DFT results

- wurtzite aluminum nitride [P63mc, hexagonal], biaxial ε∥ = -2.4%, (0001) plane: MEAM (force field) lowest ω_opt(Γ) (< 0 if imaginary) 161.4 cm⁻¹
- Ba2PbWO6 [I4/m]: DFT (PBEsol) V/N 16 Å^3/atom
- CSi2 [C2/m, monoclinic], biaxial ε∥ = -2.4%, (100) plane: GFN1-xTB (tight binding) DOS at the Fermi level 0.136 states/eV per atom, strain energy 14.78 meV per atom, half-trace of the in-plane stress tensor (compression negative) -6.868 GPa
- SnSi3C2Ge2 [Pmm2, orthorhombic]: DFT (PBE) (remark: doubtful: it includes the strain energy of another functional's geometry) formation energy 0.4 eV/atom
- Ca2ZrSnO6 [I4/m]: SevenNet-0 (machine-learned potential) formation energy -2.7 eV/atom
- B2 LiAg, uniaxial strain ε = +2% along [110]: PET-OMat-S (machine-learned potential) V/N 16 Å^3/atom [expt.: unstrained LiAg (Pm-3m): volume = 15.90 Å³/atom (diffraction)]
- Zn5S2Se2Te [R3m], +2.4% biaxial strain in the (10-10) plane, other dimensions held: DFT (PBE) mean nearest-neighbour distance 2.460 Å, minimum first-shell coordination distance d_min of S 2.383 Å, longest S–X distance (X = first-shell neighbor) 2.482 Å
- zirconium tin platinum telluride (Zr2SnPtTe8), sheet: DFT (PBE) electronic density of states near the Fermi level (within about 0.2 eV) 0.353 states/eV per atom
- wurtzite indium phosphide, [0001] axis strained by +2%, remaining dimensions unchanged: r²SCAN+D4 strain energy 4.293 meV per atom, σ (uniaxial, tension positive) 2.661 GPa
- TiWCo4 [Pmma]: DFT (PBEsol) magnetization M 0.2 μB/atom
- CdGeSb2Te5 [P3m1, trigonal], biaxial ε∥ = +2%, (0001) plane: rev-vdW-DF2 calculated band-gap energy 0.3 eV
- α-tungsten trioxide [P4/nmm, tetragonal], [001] axis strained by +2.25%, remaining dimensions unchanged: r²SCAN+rVV10 (remark: doubtful) electron effective mass 0.26 m_e [expt.: unstrained WO3 (P21/c): electron mass = 0.9 m_e (298 K, approximate value)]
- K3SbS4 [Cmc21], +2% biaxial strain in the (001) plane: DFT (PBE) unit-cell parameter a 11.12 Å, cell parameter along the b axis 11.78 Å, c-axis length 7.761 Å, calculated density 2.400 g/cm3, mean nearest-neighbour distance 2.703 Å, minimum first-shell coordination distance d_min of S 2.369 Å [expt.: K3SbS4 (Cmc21): a = 10.712, b = 11.289, c = 7.705 Å (diffraction, on the paper's own axes)]
- M-type lutetium tantalate: DFT (PBE) unit-cell parameter a 6.940 Å, cell parameter along the b axis 10.88 Å, c-axis length 5.050 Å, calculated density 9.700 g/cm3, mean nearest-neighbour distance 1.968 Å, lattice angle β of the conventional cell 131.1 degrees [expt.: LuTaO4 (phase not stated): density = 9.75 g/cm³]
- Mg3ZnTe4 [P-43m], +2% biaxial strain in the (111) plane, other dimensions held: DFT (PBE) mean nearest-neighbour distance 2.774 Å, minimum first-shell coordination distance d_min of Mg 2.836 Å, longest Mg–X distance (X = first-shell neighbor) 2.854 Å
- rhodium aluminide (RhAl) [P-6m2, hexagonal]: r2SCAN meta-GGA calculated band-gap energy 0.0 eV
- Ti5Ga4 intermetallic [P63/mcm, hexagonal], uniaxial strain ε = +1% along [0001]: MACE-MPA-0 (machine-learned potential) V/N 16 Å^3/atom [expt.: unstrained Ti5Ga4 (P63/mcm): volume = 16.21 Å³/atom (diffraction)]
- potassium copper chloride (K2CuCl4) [P4/mmm, tetragonal]: HSE06 hybrid DFT (remark: not the ground state) largest single-site spin moment (m_max) 0.592 μB
- Ba4Hf3ZrS12 [P-1], -3% uniaxial strain along [001]: WC calculated minimum direct energy gap 1.072 eV
- AlW3 intermetallic [R-3m, rhombohedral]: MACE-MPA-0 (machine-learned potential) formation energy 0.1 eV/atom
- PtSSe, sheet: r2SCAN meta-GGA calculated minimum direct energy gap 1.860 eV
- Ni6Al2BiSb [Pmm2]: MACE-MPA-0 (machine-learned potential) (remark: without LO-TO splitting) ω_max(Γ) 296 cm⁻¹
- NbWCN [P3m1, trigonal], (0001) plane strained biaxially by +2.4%, remaining dimensions unchanged: DFT (PBE) (remark: doubtful) strain energy 27.37 meV per atom
- InGaSc2N4 [Pm]: DFT (PBEsol) electron effective mass 0.20 m_e
- KBe2BO3F2 [R32, rhombohedral]: DFT-LDA V/N 11 Å^3/atom [expt.: volume = 11.78 Å³/atom (diffraction)]
- YbNi2SiGe [I4mm], +2.25% shear strain between [100] and [001]: DFT (PBE) mean nearest-neighbour distance 2.459 Å, minimum first-shell coordination distance d_min of Si 2.283 Å, longest Si–X distance (X = first-shell neighbor) 2.525 Å
- CsBrF [I4/mmm, tetragonal]: DFT (PBEsol) V/N 30 Å^3/atom
- lead selenide (PbSe), sheet, uniaxial strain of -0.5% in the sheet plane, transverse to the shortest primitive vector: DFT (PBEsol) strain energy 0.133 meV per atom, uniaxial stress as force per unit width (positive for tension) -0.174 N/m
- Ga2SiTe [P3m1, trigonal], biaxial ε∥ = +2%, (0001) plane: DFT-LDA (remark: without LO-TO splitting) ω_max(Γ) 358 cm⁻¹
- W3Ge2Si4 [Fmm2], -0.8% biaxial strain in the (010) plane: DFT (PBEsol) (remark: doubtful) electronic density of states near the Fermi level (within about 0.2 eV) 0.113 states/eV per atom
- tantalum niobium vanadium nitride (TaNbVN3) [P3m1, trigonal], uniaxial strain ε = +2% along [1-100]: DFT (PBEsol) electronic density of states near the Fermi level (within about 0.2 eV) 0.123 states/eV per atom
- PdNi intermetallic [R-3m, rhombohedral], biaxial ε∥ = -2%, (0001) plane: DFT-LDA electronic density of states near the Fermi level (within about 0.2 eV) 1.640 states/eV per atom, mean Fermi speed 2.977 10⁵ m/s, spin polarization near the Fermi level -67.44 %, largest single-site spin moment (m_max) 0.723 μB, strain energy 13.64 meV per atom, half-trace of the in-plane stress tensor (compression negative) -9.091 GPa